1. Ag₅F₄I in #87: PBEsol (remark: doubtful: the gap is so narrow that the bands may be crossed or inverted) calculated minimum direct band gap 0.570 eV
2. LaRuPbSi in #11: r2SCAN Pb-site bond length averaged over the 3 nearest neighbours 2.926 Å
3. NbPd₂ in #71: r2SCAN mean density of states in a window of roughly ±0.2 eV centred on EF 0.592 states/eV per atom, ⟨vF⟩ 5.686 10⁵ m/s
4. In2Se in C2/m, +1.2% biaxial strain in the (100) plane: PBEsol cell parameter a 11.84 Å, cell length b 4.400 Å, c-axis lattice parameter 8.056 Å, ρ 6.452 g/cm^3, average nearest-neighbour interatomic distance 2.813 Å, distance from selenium to the closest atom in its first coordination shell 2.771 Å [lab value: unstrained In2Se (phase not stated): density 6.17 g/cm³]
5. monoclinic silver(I) carbonate, -1% uniaxial deformation along [001]: HSE06 average volume per atom 13.6 Å³ per atom [lab value: unstrained Ag2CO3 (P21/m): volume 12.57 Å³/atom (diffraction)]
6. Zr4FeN2 in Cmcm, spins alternating (001) planes: HSEsol (remark: doubtful) largest local magnetic moment (spin contribution) 2.313 μ_B
7. Cu3AsSe4 in I-42m: PBEsol+D3(BJ) mean density of states in a window of roughly ±0.2 eV centred on EF 0.305 states/eV per atom
8. HoAl2 in Fd-3m: WC (remark: not the ground state) net spin moment 1.20 μB per atom [lab value: saturation moment per atom 3.05 μB (single crystal, 2 K, magnetization)]